Calculated properties

Crystal	Symmetry	Case	lab value	Functional	Result
AcNaSbH	P-6m2, no. 187	-	-	HSE06	calculated smallest direct gap 1.215 eV; hole effective mass mh* harmonically averaged over directions 0.729 m₀
CaZnBr2	R-3m	-	-	HSE06	calculated smallest direct gap 3.339 eV
HgRb2Se2	I4/mmm, no. 139	-	-	HSE06	calculated smallest direct gap 2.662 eV
aluminium tantalate	I4_1/a, no. 88	-	-	HSE06	calculated smallest direct gap 5.333 eV
TiSi4C5	I-4, no. 82	biaxially strained by +1.2% in the (001) plane	-	revTPSS	calculated smallest direct gap 1.892 eV
Ba4Ge3O10	I4/mmm, no. 139	uniaxial [110] strain of +0.75%	-	HSE06	calculated smallest direct gap 2.235 eV; ΔE vs. the undeformed cell 0.583 meV per atom; stress along the uniaxial loading direction (positive for tension) 1.889 GPa
ZnMg6O7	Immm, no. 71	-	-	HSE06	calculated smallest direct gap 5.590 eV
AlBP2	P3m1	+1% uniaxial strain along [1-100]	-	PBE0-1/3	calculated smallest direct gap 3.221 eV
Al3GaP4	P3m1, no. 156	in the unit cell of GaAl3As4	-	DD-PBE0	calculated smallest direct gap 2.179 eV
BeZn4Se2Te3	Cm	-	-	evGW0@r2SCAN	calculated smallest direct gap 2.625 eV
Lu3AuO6	P-1	on the lattice of Lu3CuO6	-	HSE12	calculated smallest direct gap 4.520 eV
YScAlN3	P3m1	+2.4% uniaxial strain along [1-100], other dimensions held	-	LC-ωPBE	calculated smallest direct gap 7.736 eV
In3AsS3	Cm	-	-	r2SCAN+SOC	calculated smallest direct gap 0.793 eV
InHgAgS3	Cm, no. 8	-	-	HISS+SOC	calculated smallest direct gap 1.353 eV
Tl3SO4F	P-43m, no. 215	-	-	HSE06	calculated smallest direct gap 4.343 eV
Cu2BeSiTe4	I-4, no. 82	-	-	HSE06	calculated smallest direct gap 1.682 eV
ScRbO2	P6_3/mmc, no. 194	-	-	LDA	calculated smallest direct gap 3.678 eV
hafnium(IV) selenide	R-3m, no. 166	biaxially strained by +1.5% in the (0001) plane	unstrained HfSe2 (1T, P-3m1): smallest direct gap 2.02 eV (reflectivity)	Hartree-Fock	calculated smallest direct gap 8.361 eV
Hf2Na2O5	C2/m, no. 12	uniaxial [100] strain of +0.75%	-	HSE06	calculated smallest direct gap 5.052 eV
BeBaPH	P3m1, no. 156	-	-	r2SCAN0	calculated smallest direct gap 3.647 eV
Pb3ZrSr4O12	P-1, no. 2	biaxially strained by -0.8% in the (010) plane	-	vdW-DF2	calculated smallest direct gap 1.461 eV
GaCd2AgSe4	I-4, no. 82	-	GaCd2AgSe4 (Pmn21): band gap 1.7 eV (293 K, optical absorption edge)	HSE06	calculated smallest direct gap 1.281 eV
NaBiTi2O6	P4mm	-	NaBiTi2O6 (alloy, R3c): band gap 3.26 eV (diffuse reflectance)	HSE06	calculated smallest direct gap 4.200 eV
Si2S3O	C2	+1% biaxial strain in the (010) plane	-	HSE12s	calculated smallest direct gap 4.577 eV; ΔE vs. the undeformed cell 1.165 meV per atom; mean biaxial stress (tension positive) 0.890 GPa
AuLaS2	P2_1/m, no. 11	uniaxial [100] strain of +1.2%	-	HSE06	calculated smallest direct gap 2.301 eV
Sn2SiSe6	R-3	-	-	HSE06+D3(BJ)	calculated smallest direct gap 1.344 eV
ZnRa2F6	P-3m1, no. 164	-	-	HSE06	calculated smallest direct gap 7.649 eV
CsBrF2	R-3m, no. 166	-	-	HSE06	calculated smallest direct gap 4.994 eV
Te2As2S	R-3m, no. 166	pressurized to 4 GPa	-	LDA (VWN)	calculated smallest direct gap 0.249 eV
Al4Ga2P3As3	P3m1, no. 156	-	-	HSE06	calculated smallest direct gap 2.216 eV
calcium carbonate	R32, no. 155	-	-	DD-PBE0	calculated smallest direct gap 9.328 eV
platinum monosulfide	P4_2/m, no. 84	biaxially strained by -1.5% in the (001) plane	unstrained PtS (P42/mmc): optical gap 0.8 eV (300 K, direct)	HSE06	calculated smallest direct gap 1.326 eV; ΔE vs. the undeformed cell 6.576 meV per atom; mean biaxial stress (tension positive) -4.178 GPa